chalcopyrite copper aluminum diselenide, +1% uniaxial deformation along [001]
functional: SevenNet-l3i5 (machine-learned potential)
V/N: 22.2 Å³/atom
observed: unstrained CuAlSe2 (I-42d): volume = 21.54 Å³/atom (diffraction)

GaAlIr2Fe2Ti2 [P-4m2]
functional: GGA-PBEsol
remark: doubtful: the gap is so narrow that the bands may be crossed or inverted
calculated lowest direct bandgap: 0.041 eV

rubidium cadmium chloride (RbCdCl3) [Pm-3m], keeping the RbMnCl3 lattice
functional: GGA-PBEsol
polycrystalline longitudinal sound velocity: 4.738 km/s
shear sound speed (polycrystalline): 2.245 km/s
elastic Debye temperature θ_D: 259.6 K

Ga6NP4As [P3m1]
functional: SevenNet-l3i5 (machine-learned potential)
bulk modulus: 75 GPa

Sr2NaKCl6 [R3]
functional: GGA-PBEsol
softest optical mode frequency at q = 0 (negative if unstable): 66.01 cm^-1
mean high-frequency relative permittivity: 2.563
long-wavelength refractive index n_∞ averaged over polarisation directions: 1.601
optical anisotropy Δn (n_e − n_o): -0.004

Ru4Co3 [I4/mmm]
functional: PET-OMat-S (machine-learned potential)
remark: without LO-TO splitting
highest Γ-point phonon frequency: 244 cm^-1

Mg6OsS6O2 [I4/mmm]
functional: PET-OMat-S (machine-learned potential)
bulk modulus: 72 GPa

AgLaSeSO8 [P3m1], (0001) biaxial strain, ε = +1.2%
functional: PET-MAD-S 1.6 (machine-learned potential)
elastic strain energy: 1.380 meV/atom
mean in-plane normal stress in the tension-positive convention: 1.133 GPa

CaHF [Pmmn]
functional: r2SCAN meta-GGA
calculated bandgap energy: 3.10 eV

Hg3CdSTe3 [Pmm2]
functional: PET-OMAD-S (machine-learned potential)
shear modulus (VRH average): 11.18 GPa
aggregate Young's modulus Y (VRH): 30.88 GPa
isotropic Poisson ratio (VRH): 0.381
polycrystalline longitudinal sound velocity: 2.816 km/s
shear sound speed (polycrystalline): 1.234 km/s
elastic Debye temperature θ_D: 130.8 K

Mo2CrO8 [P-3m1], keeping the WMo2O8 lattice
functional: r2SCAN+rVV10
calculated bandgap energy: 0.00 eV

La8P3NS3 [R-3m]
functional: optB88-vdW
density of states N(E) averaged over approximately E_F ± 0.4 eV: 0.611 states/eV per atom

CuIrTi2Hf2 [P4/mmm], -3.6% equibiaxial strain in (001), other strain components zero
functional: PET-OMat-S (machine-learned potential)
elastic strain energy: 46.17 meV/atom
mean in-plane normal stress in the tension-positive convention: -13.07 GPa

ordered Ta0.25Nb0.75P2 [P1], (001) biaxial strain, ε = +2.4%
functional: r2SCAN meta-GGA
elastic strain energy: 16.93 meV/atom
mean in-plane normal stress in the tension-positive convention: 6.953 GPa

GaNi2Co [P4/mmm]
functional: DFT-LDA
V/N: 10.7 Å³/atom

ZnCo2Sc3 [P4/mmm], ferromagnetic order
functional: HSE06 hybrid DFT
calculated bandgap energy: 0.00 eV

cubic GaMn3 [Fm-3m], P = 1.5 GPa
functional: GGA-PBEsol
calculated bandgap energy: 0.00 eV
observed: GaMn3 (tetragonal DO22, I4/mmm) at ambient pressure: band gap = 0 eV (a metal, no gap)

C14H12N2O4 [P-1], (001) biaxial strain, ε = -1.6%
functional: rVV10
remark: doubtful: the cell isn't fully relaxed
V/N: 9.2 Å³/atom
observed: unstrained C14H12N2O4 (P-1): volume = 9.71 Å³/atom (173 K, diffraction)

In4NPAs2 [P3m1]
functional: r2SCAN meta-GGA
formation energy per atom: -0.15 eV/atom

Pt7Mn [I4/mmm]
functional: mBEEF
density of states N(E) averaged over approximately E_F ± 0.4 eV: 1.042 states/eV per atom
largest local magnetic moment (spin contribution): 4.200 μB

Al2MnGeO6 [R3]
functional: r2SCAN meta-GGA
electron effective mass m*: 0.38 m₀

zincblende gallium nitride, +0.8% uniaxial deformation along [110]
functional: Stillinger-Weber (force field)
V/N: 11.5 Å³/atom
observed: unstrained GaN (P63mc): volume = 11.52 Å³/atom (diffraction)

Al5Mn2Mo [I4/mmm], -3% uniaxial deformation along [100]
functional: HSEsol
remark: doubtful
V/N: 14.3 Å³/atom

ZrSiS4 [I4_1/a]
functional: HSE06 hybrid DFT
calculated lowest direct bandgap: 1.920 eV
orientationally averaged effective hole mass (harmonic average): 0.568 m₀

Sn3Ge12Pb [P3m1], -1% uniaxial deformation along [11-20]
functional: optPBE-vdW
V/N: 27.5 Å³/atom

CoCu4Al7 [Cmm2]
functional: r2SCAN meta-GGA
V/N: 13.8 Å³/atom

VMgSe2 [C2/m]
functional: LDA+U
magnetization M: 0.00 μB/atom

Al2Te2S3 [C2/m]
functional: r2SCANh
calculated lowest direct bandgap: 1.576 eV

hexagonal WC [P-6m2]
functional: r2SCAN meta-GGA
elastic constant C33: 991.4 GPa
elastic constant C44: 314.0 GPa
isotropic Poisson ratio (VRH): 0.206
polycrystalline longitudinal sound velocity: 7.165 km/s
shear sound speed (polycrystalline): 4.361 km/s
elastic Debye temperature θ_D: 655.6 K
observed: C33 = 972 GPa (single crystal), C44 = 328 GPa (single crystal, ultrasonic pulse-echo), Poisson's ratio = 0.22 (hexagonal), longitudinal speed of sound = 7.18 km/s (ceramic, 98.5% dense, sound velocity measurement), transverse speed of sound = 4.18 km/s (ultrasonic), Debye temperature = 621 K (calorimetric, per gram-atom of alloy, low-temperature heat capacity)

indium fluoride (InF3) [R-3c], (0001) biaxial strain, ε = +1.5%
functional: optB88-vdW
V/N: 14.6 Å³/atom
observed: unstrained InF3 (R-3c): volume = 15.19 Å³/atom (diffraction)

Ga2Os2LaC [P4/mmm]
functional: DFT-LDA
elastic constant C33: 296.3 GPa
elastic constant C44: 90.31 GPa
isotropic Poisson ratio (VRH): 0.249
polycrystalline longitudinal sound velocity: 5.417 km/s
shear sound speed (polycrystalline): 3.132 km/s
elastic Debye temperature θ_D: 415.2 K

C4H8N12Se6 [P2_1/c]
functional: rVV10
V/N: 14.3 Å³/atom